Computed values

compound & space group & case & method & remark & result & expt. \\
\hline
Nb$_9$Rb$_4$O$_{16}$ & Cm & - & r2SCAN & - & net spin moment 0.00 μ_B/atom & - \\
Nb$_5$LiO$_8$ & P2$_1$/c & - & r2SCAN & - & density 5.31 g/cm3; energy above the convex hull of competing phases 124 meV/atom; atomization energy per atom 6.50 eV atom⁻¹ & - \\
AgAu2Sc6Ga3O15 & P-6m2 & - & r2SCAN & - & atomic volume 12.3 Å3/atom & - \\
CdMg$_2$As$_2$ & P-4m2 & no spin & r2SCAN & - & density 4.23 g/cm3; atomization energy per atom 2.61 eV atom⁻¹ & - \\
chalcopyrite CdSiAs$_2$ & - & - & HSE06 & - & computed band gap 1.44 eV & band gap 1.55 eV (chalcopyrite, at Γ) \\
Sr3B2N4 & Pm-3m & (110) surface & r2SCAN & - & E$_{vac}$ − E$_{VBM}$ 2.66 eV & - \\
Ba$_3$Zn$_3$TeO$_{14}$P$_2$ & P321 & - & HSE06 & - & computed band gap 5.05 eV & - \\
Bi$_4$O$_7$ & P-1 & - & HSE06 & - & computed lowest direct bandgap 2.53 eV; density 9.13 g/cm3; energy above the convex hull of competing phases 4 meV/atom & band gap 1.89 eV (optical gap quoted from earlier work) \\
(010)-oriented ordered Ba$_{1.5}$Sr$_{0.5}$C$_3$ surface & Pm & - & r²SCAN+rVV10 & - & surface formation energy 0.78 J m⁻² & - \\
Nb6Ni16Ge3As4 & I4/mmm & - & r2SCAN & - & shear modulus μ 81 GPa; E-modulus 217 GPa & - \\
Ta$_2$CTe$_2$ & P-3c1 & - & rev-vdW-DF2 & - & atomic volume 20.3 Å3/atom & - \\
Be$_2$Rh$_3$Er & Imma & - & PBEsol & - & shear modulus μ 66 GPa; E-modulus 175 GPa & - \\
(102)-oriented GaZn$_2$PN$_4$ surface & I-4 & - & r2SCAN & - & surface formation energy 2.12 J m⁻² & - \\
Ti$_6$Mg$_{22}$O$_{27}$ & Cmmm & - & r2SCAN & - & incompressibility 176 GPa & - \\
KZr30Ge6Si2N10Te4 & P2/m & - & r2SCAN & - & Wulff-shape surface energy Σγ_hkl A$_{hkl}$/ΣA_hkl 0.32 J m⁻²; area fraction of the dominant facet family in the Wulff shape 88 %; flatness of the Wulff polyhedron 12.90; elongation ratio of the Wulff shape 1.04; equilibrium crystal shape (ECS) sphericity Ψ 0.38 & - \\
(11-22)-oriented Zr$_2$ScN$_3$ surface & P-3m1 & sites: 1 & RPA, on RPBE's structures & - & H adsorption energy (RPA) -1.32 eV & - \\
NbSnS$_2$ & P2$_1$/c & element: Sn & r²SCAN+rVV10 & - & range of ¹¹⁹Sn Mössbauer isomer shifts across sites 0.00 mm/s; ¹¹⁹Sn quadrupole splitting 0.90 mm/s & - \\
BeSr$_3$O$_4$ & R-3c & - & r2SCAN & - & shear modulus μ 51 GPa; E-modulus 128 GPa & - \\
WCs$_3$AsSe$_3$ & Pnma & - & r2SCAN & - & atomic volume 39.7 Å3/atom & - \\
NbCr$_7$Ca$_8$O$_{32}$ & I222 & - & r²SCAN+U & - & incompressibility 79 GPa & - \\
(11-22)-oriented Zn$_3$BaO$_4$ surface & P3$_1$21 & - & r²SCAN+rVV10 & from the mean of two faces 1.0 eV apart & E$_{vac}$ − E$_{VBM}$ (semilocal DFT) 5.01 eV; CBM depth below vacuum (semi-local functional) 3.12 eV & - \\
GaZn$_2$Li$_4$SbSe$_2$S$_6$ & C2 & - & r2SCAN & - & net spin moment 0.00 μ_B/atom & - \\
Ag2BeSiO4 & Pca21 & - & HSE06 & - & formation energy -1.81 eV atom⁻¹ & - \\
Si$_3$N$_4$ & C2/m & - & r2SCAN & - & density 3.03 g/cm3; atomization energy per atom 5.87 eV atom⁻¹ & Si3N4 (amorphous): density 3.1 g/cm³ (298 K); Si3N4 (α, P31c): cohesive energy 3993.2 kJ/mol, or 5.9124 eV per atom \\
(110)-oriented MgP$_2$O$_6$ surface & C2/c & - & r2SCAN & - & surface formation energy 0.62 J m⁻² & - \\
AgHf$_6$C$_4$S$_4$ & P2/m & - & r2SCAN & - & atomic volume 16.1 Å3/atom & - \\
Ac3BSe6 & Cmc21 & - & HSE06 & - & computed band gap 2.49 eV & - \\
Bi$_2$Sr$_5$Te$_2$ & R3 & - & r²SCAN+rVV10 & - & atomic volume 37.3 Å3/atom & - \\
ReW$_3$Zr$_2$ & P4$_3$32 & - & r2SCAN & - & incompressibility 234 GPa & - \\
GaCu$_3$ & Fm-3m & - & r2SCAN & - & atomic volume 12.1 Å3/atom & - \\
NaMnSi2O6 & C2/c & - & r2SCAN & - & shear modulus μ 70 GPa; E-modulus 178 GPa & - \\
Zr$_4$Sc$_3$MnN$_8$ & C222 & - & r2SCAN & - & incompressibility 232 GPa & - \\